Calculated properties

crystal  symmetry  theory  result  experiment
chalcopyrite MgSiAs2  I-42d  DFT-HSE06  calculated smallest direct band-gap energy Eg,dir 1.81 eV  band gap = 1.83 eV
LiRuAlH6  R3  DFT-HSE06  calculated smallest direct band-gap energy Eg,dir 3.92 eV; calculated electronic band gap Eg with SOC included 3.75 eV; density 2.81 g/cm³; E_hull (compound itself excluded from the hull) 29 meV atom⁻¹  -